Calculated properties

We ran r²SCAN on Ta₃NbNi₂ (Fmm2, #42) and found that its mass density is 13.46 g/cm^3, its energy relative to competing phases is 1 meV/atom, its E_coh is 6.83 eV/atom and its density of states at the Fermi energy is 0.94 per eV per atom.
When SrSi(BO3)2 (R-3) is calculated with r2SCAN+rVV10, the modulus of rigidity is 72 GPa and the E-modulus is 186 GPa.
We ran r²SCAN on BaCu₉Al₄ (I4/mcm, #140) and found that its mean atomic volume is 15 A^3/atom.
When Ca₆N₂Te₃ (R3̄c, #167) is calculated with HSEsol, the calculated bandgap is 2.8 eV.
We ran r²SCAN on Ti₆ON₅ (C2/m, #12) and found that its mean atomic volume is 10 A^3/atom.
We ran PBEsol on Ba₅Pt₂Ga₂O₅ (I4/mmm, #139) and found that its compression modulus is 88 GPa.
When a neutral vacancy on the Ag sublattice in KBaAgSnTe₄ (I222, #23) (Ag-rich) is calculated with r²SCAN, the formation enthalpy is 0.8 eV.
We ran r²SCAN on Lu₂Mn₂B₇C (Pmc2₁, #26) and found that its formation energy per atom is -0.6 eV/atom.
When Ti₆Ta₃Au₄C₆ (R3m, #160) is calculated with r²SCAN, the formation energy per atom is -0.7 eV/atom.
We ran r²SCAN on Cu2ZnSiS4 (Pc) and found that its modulus of rigidity is 39 GPa and its E-modulus is 101 GPa.
We ran a fit to the RPA's screening (on r2SCAN's bands) on DyTm₃O₆ (Ibca, #73) and found that its inverse screening radius is 1.37 Å⁻¹.
When LiGdHg₂₂Cd₈S₃₂ (P4̄2m, #111) is calculated with r²SCAN (remark: the magnetic order is undecided), the highest magnetic moment on any atom is 6.97 μB, the Js is 0.05 T and the energy gain of the FM state over the most stable alternative spin configuration is 0.0 meV per magnetic atom.
When the VO₂F (0 1 0) surface (P2/c, #13) is calculated with r2SCAN+rVV10, the specific surface energy is 0.2 J/m².
We ran PBEsol on the (001) surface of MoOsB2 (Imm2) and found that its specific surface energy is 3.0 J/m².
When RhV₄S₈ (P1̄, #2) is calculated with HSE06, the calculated bandgap is 0.9 eV.
When KNa₄Pt₇Cu₃ (C2/m, #12) is calculated with r²SCAN, the magnetic moment is 0.0 μB per atom.
When the Ta₅C₃N₃ (1 3 3̄) surface (C2/m, #12) is calculated with r²SCAN, the specific surface energy is 1.5 J/m².
When Li₃SrSiO₃N (P1̄, #2) is calculated with an estimate of Ce³⁺'s light (r2SCAN+U ΔSCF and a learned potential's force constants), the estimated Ce³⁺ Stokes shift is 0.40 eV and the estimated spectral width of each of the two luminescence bands of trivalent cerium at 300 K is 252 meV.
We ran r²SCAN on Na₂YIr₄Si₄ (I4/mmm, #139) and found that its mean atomic volume is 18 A^3/atom.
We ran r²SCAN on LaVO₄ (I4₁/a, #88) and found that its mean atomic volume is 13 A^3/atom. Experimentally, LaVO4 (P21/c) has a volume of 13.90 Å³/atom (293 K, diffraction).
We ran r²SCAN on In₂Zr₆P₃Se₆ (P6₃/m, #176) and found that its formation energy per atom is -1.4 eV/atom.
We ran r²SCAN on Ba2GaSbO6 (Fm-3m) and found that its compression modulus is 159 GPa.
When the V₇Ru₈Ga₇ (0 1 0) surface (Cmmm, #65) is calculated with LDA, the specific surface energy is 0.9 J/m².
When Na₂Cd₃GeO₆ (C2/m, #12) is calculated with r²SCAN, the magnetic moment is 0.0 μB per atom.